Computed values

r2SCANh run on tetragonal Cs2AgTlCl4F2 (space group I4/mmm, no. 139) finished: cell volume per atom = 26 Å^3/atom
PBEsol run on MgAg2GeSe4 (space group I-4), -0.8% uniaxial strain along [100] (remark: without LO-TO splitting) finished: highest phonon wavenumber at q = 0 (without LO–TO splitting) = 275 cm-1
DD-r2SCANH run on tetragonal MgSiSb2 (space group I-42d, no. 122) finished: computed band gap = 1.5 eV
HSEsol+SOC run on tetragonal Pt3CuAl2 (space group P4/mmm, no. 123) finished: average DOS within approximately ±0.2 eV of the Fermi level = 0.228 states/eV per atom
PET-OMat-S (machine-learned potential) run on tetragonal NbNi2Al3 (space group P4/mmm, no. 123) finished: ΔHf = -0.6 eV atom⁻¹
r2SCAN+SOC run on tetragonal LaGa2Sb (space group P4/mmm, no. 123) finished: average DOS within approximately ±0.2 eV of the Fermi level = 0.395 states/eV per atom
r2SCAN+D3(BJ) run on Li2BaSnO4 (space group I-42m) finished: cell volume per atom = 14 Å^3/atom
HISS+SOC run on hexagonal Mo4AlC2As (space group P-6m2, no. 187), lattice fixed to that of Nb4AlC2As finished: computed band gap = 0.0 eV
HSE06 run on monoclinic Ca3Al2As4 (space group C2/c, no. 15) finished: a-axis length = 13.00 Å, unit cell dimension b = 10.13 Å, c = 6.636 Å, density = 3.602 g/cc, mean nearest-neighbor separation = 2.610 Å, β (conventional cell) = 90.84 deg; vs expt.: density = 3.71 g/cm³ (X-ray density, X-ray diffraction)
LDA run on rhombohedral CsCl3 (space group R-3m, no. 166) (remark: doubtful) finished: directionally averaged hole effective mass (harmonic mean) = 2.253 m₀
PBEsol run on CsCl-type RhAl finished: average DOS within approximately ±0.4 eV of the Fermi level = 0.333 states/eV per atom
PBEsol run on cubic CaLaPdAg (space group F-43m, no. 216) finished: average DOS within approximately ±0.2 eV of the Fermi level = 0.645 states/eV per atom, mean magnitude of the group velocity on the Fermi surface = 5.232 10⁵ m/s, G_Hill = 21.70 GPa, Hill-averaged Young's modulus = 58.37 GPa, c11 = 90.49 GPa, c12 = 48.71 GPa
PBEsol run on orthorhombic ordered Cd0.25Zn0.75S0.5Se0.5 (space group Amm2, no. 38), lattice fixed to that of MgZn3S2Se2 (remark: without LO-TO splitting) finished: highest phonon wavenumber at q = 0 (without LO–TO splitting) = 311 cm-1
LAK run on BiCrO3 (space group R3c) finished: net spin moment = 0.0 μB/atom; vs expt.: BiCrO3 (C2/c): saturation moment per atom = 0.01 μB (in a saturating field, approximate weak net moment of antiferromagnet, below 120 K)
vdW-DF3-opt2 run on GaInNAs (space group Pmn21) finished: cell volume per atom = 19 Å^3/atom
MACE-MPA-0+D3(BJ) (machine-learned potential) run on tetragonal ZnGa2SiP4 (space group I-42m, no. 121) (remark: without LO-TO splitting) finished: highest phonon wavenumber at q = 0 (without LO–TO splitting) = 447 cm-1
PBEsol run on tetragonal ordered Na0.5Li1.5Se (space group P-4m2, no. 115) finished: ΔHf = -1.2 eV atom⁻¹
PET-OMAD-S (machine-learned potential) run on HfNb3 (space group P4/mmm) finished: cell volume per atom = 18 Å^3/atom
HISS run on SrCa2F6 (space group P-31m) finished: computed band gap = 10.0 eV
PBEsol run on Sr2CaGaN3 (space group P4/mmm), +3.6% shear strain between [110] and [001] finished: E_strained − E_unstrained = 2.379 meV atom⁻¹, shear stress component = 1.187 GPa
LDA run on monoclinic Ag5AuZn4 (space group C2, no. 5) (remark: doubtful: it includes the strain energy of another functional's geometry) finished: ΔH_mix relative to Au3Zn2 (Immm) and Ag3Zn2 (Immm) = -7.431 meV atom⁻¹
PBEsol run on rutile WO2 finished: cell volume per atom = 11 Å^3/atom; vs expt.: WO2 (P21/c): volume = 11.09 Å³/atom (diffraction)
PBEsol run on tetragonal Sr3PbSe4 (space group P4/mmm, no. 123) finished: K0 = 47 GPa
rMGGAC run on MgCoGa (space group I4mm) finished: net spin moment = 0.3 μB/atom
HSE06 run on monoclinic Au5Sn (space group C2, no. 5) (remark: doubtful: it includes the strain energy of another functional's geometry) finished: ΔHf = 0.0 eV atom⁻¹; vs expt.: Au5Sn (ζ′, hcp, R32): formation enthalpy = -34.8 kJ/mol, or -0.0601 eV/atom
PBEsol run on monoclinic ordered Sn0.5Si0.5Ge2N4 (space group Pm, no. 6) finished: average ε∞ = 5.372, orientationally averaged refractive index in the long-wavelength limit = 2.318
HISS+SOC run on tetragonal SrRu2GeP (space group I4mm, no. 107) finished: average DOS within approximately ±0.2 eV of the Fermi level = 0.317 states/eV per atom
PBEsol run on trigonal ordered Ga0.5Al0.5Sb (space group P3m1, no. 156), under uniaxial strain of +2% in the [0001] direction finished: cell volume per atom = 29 Å^3/atom
DD-RSH-CAM run on trigonal ordered Cs0.5K0.5LiTe (space group P-3m1, no. 164) finished: computed band gap = 3.9 eV
LDA run on tetragonal AgPbTeF (space group P4/nmm, no. 129), 1.5 GPa finished: computed band gap = 0.8 eV
LDA run on monoclinic CuZr2 (space group C2/m, no. 12) finished: average DOS within approximately ±0.2 eV of the Fermi level = 1.013 states/eV per atom
PBEsol run on tetragonal Au2AgZn (space group P4mm, no. 99) finished: ρλ figure of merit for c-axis transport = 9.828 10⁻¹⁶ Ω m²